First-principles data

When L12 Cu3Au (space group Pm-3m) is calculated with optB88-vdW, the lattice parameter a is 3.783 Å. In the lab, it shows a = 3.75 Å (L1_2).
When CuP2 (space group P2_1/c, no. 14) is calculated with rev-vdW-DF2, the lattice parameter a is 5.791 Å, the unit-cell parameter b is 4.820 Å, the lattice parameter c is 7.523 Å and the β is 112.62 °. Measurements on it find a = 5.8, b = 4.806, c = 7.526 Å (X-ray diffraction, on the paper's own axes).
We ran DFT (r2SCAN) on TaKO3 (space group Pm-3m, no. 221) and found that its lattice parameter a is 3.990 Å. As measured, TaKO3 (Pm-3m) has a = 3.99 Å (perovskite, cubic perovskite cell).
We ran revPBE+D3 on Cu2SrO2 (space group I4_1/amd, no. 141) and found that its lattice parameter a is 5.401 Å and its lattice parameter c is 9.868 Å. Experimentally, it has a = 5.469, c = 9.826 Å (powder).
When chalcostibite CuSbS2 is calculated with B3LYP, the lattice parameter a is 6.244 Å, the unit-cell parameter b is 3.885 Å and the lattice parameter c is 15.390 Å. As measured, it has a = 6.016, b = 3.797, c = 14.499 Å (diffraction, on the paper's own axes).
When B33 NiZr is calculated with revTPSS, the lattice parameter a is 3.263 Å, the unit-cell parameter b is 9.900 Å and the lattice parameter c is 4.027 Å. As measured, NiZr (Cmcm) has a = 3.268, b = 9.937, c = 4.101 Å (diffraction, on the paper's own axes).
We ran PBE+D3 on α-Cd3P2 (space group P42/nmc) and found that its lattice parameter a is 8.739 Å and its lattice parameter c is 12.243 Å. As measured, it has a = 8.76, c = 12.3 Å (Zn3P2 type).
When LiAlSi2O6 (space group C2/c) is calculated with HSE06+D3, the lattice parameter a is 9.438 Å, the unit-cell parameter b is 8.309 Å, the lattice parameter c is 5.186 Å and the β is 110.47 °. Experimentally, it has a = 9.474, b = 8.39, c = 5.219 Å (powder, 295 K, X-ray diffraction, on the paper's own axes).
We ran BLYP on half-Heusler NiTiSb and found that its lattice parameter a is 6.048 Å. Experimentally, it has a = 5.872 Å (diffraction).
We ran PBE0 on vacancy-ordered double perovskite Cs2TeBr6 (space group Fm-3m) and found that its lattice parameter a is 11.212 Å. As measured, it has a = 10.888 Å.
We ran optB86b-vdW on YMnO3 (space group P63cm) and found that its lattice parameter a is 6.099 Å and its lattice parameter c is 11.478 Å. Measurements on it find a = 6.125, c = 11.41 Å (hexagonal, LuMnO3 type, 298 K, cooled from 1100 °C, X-ray diffraction).
When tetragonal LaC2 (space group I4/mmm) is calculated with revPBE+D3, the lattice parameter a is 3.907 Å and the lattice parameter c is 6.535 Å. Experimentally, it has a = 3.92, c = 6.55 Å (C11, CaC2 type).